compound	symmetry	case	theory	result	observed
KZrPO5	#15	-	HSE06+BSE	binding energy E_bind of the lowest momentum-direct exciton 1.484 eV; energy of the first bright exciton 4.543 eV; index of refraction at 589 nm (excitons included) 1.848	-
GaAlN2	#160	+3.6% biaxial strain in the (0001) plane	GGA-PBEsol	out-of-plane strain normal to (0001) -1.418 %	-
SrHfPd2	#123	-	HISS	DOS within ~0.2 eV of E_F 0.444 states/eV per atom; mean Fermi velocity ⟨v_F⟩ 5.297 10⁵ m/s; Hill-averaged shear modulus G_H 32.44 GPa; aggregate Young's modulus Y (VRH) 85.60 GPa; C11 149.5 GPa; C12 54.99 GPa	-
MgZnS2	#26	-	M11-L	calculated lowest direct band-gap energy E_dir 2.665 eV	-
cubic CaSiO3 perovskite	-	+1% uniaxial strain along [001]	HSE	volume per atom 9.1 Å³ per atom	unstrained CaSiO3 (P-1): volume = 12.56 Å³/atom (diffraction)
LiRuF6	#149	+3% biaxial strain in the (11-20) plane	HSE	magnetic moment per atom 0.38 μ_B/atom	-
VTiSiC3	#156	+2.4% shear strain between [11-20] and [1-100]	GGA-PBEsol	calculated bandgap energy 0.00 eV	-
Al6PAs5	#115	at 2 GPa	GGA-PBEsol	lowest optical-branch frequency at the BZ center (negative for an imaginary mode) 63.70 cm-1; average lattice thermal conductivity at 300 K 42.27 W/mK; basal-plane (⊥ c) lattice thermal conductivity at T = 300 K 46.66 W/mK; c-axis lattice thermal conductivity at 300 K 33.49 W/mK; mean κ_lat of the monoisotopic crystal at T = 300 K 42.27 W/mK	-
MgZn3O4	#115	+1% biaxial strain in the (001) plane	N12-SX	calculated lowest direct band-gap energy E_dir 3.088 eV	Mg0.25Zn0.75O (alloy, wurtzite, P63mc): band gap = 3.8 eV (film, 300 K, optical absorption)
ScNi3Al4	Im-3m	-	DFT-LDA	calculated bandgap energy 0.00 eV	-
AgInTe2	#166	on the lattice of AgBiTe2	DFT-LDA	mean Fermi velocity ⟨v_F⟩ 6.134 10⁵ m/s	-
21R-SiC	-	-	GFN1-xTB (tight binding)	volume per atom 11.3 Å³ per atom	SiC (P3m1): volume = 10.35 Å³/atom (diffraction)
Al2P2SeS5	#8	-	PET-OMAD-S+D3(BJ) (machine-learned potential)	bulk modulus B_0 28 GPa	-
La6Cu2SiGeSe14	#143	-3.6% uniaxial strain along [1-100], other dimensions held	DFT-LDA	calculated lowest direct band-gap energy E_dir 1.360 eV	-
RuPt3Ni2	P3m1	-	optB88-vdW	DOS within ~0.2 eV of E_F 1.727 states/eV per atom; spin polarization near the Fermi level -38.84 %; maximum atom-resolved spin moment 0.723 Bohr magnetons	-
NaLiMgTe2	P3m1	-	r²SCAN	volume per atom 28.1 Å³ per atom	-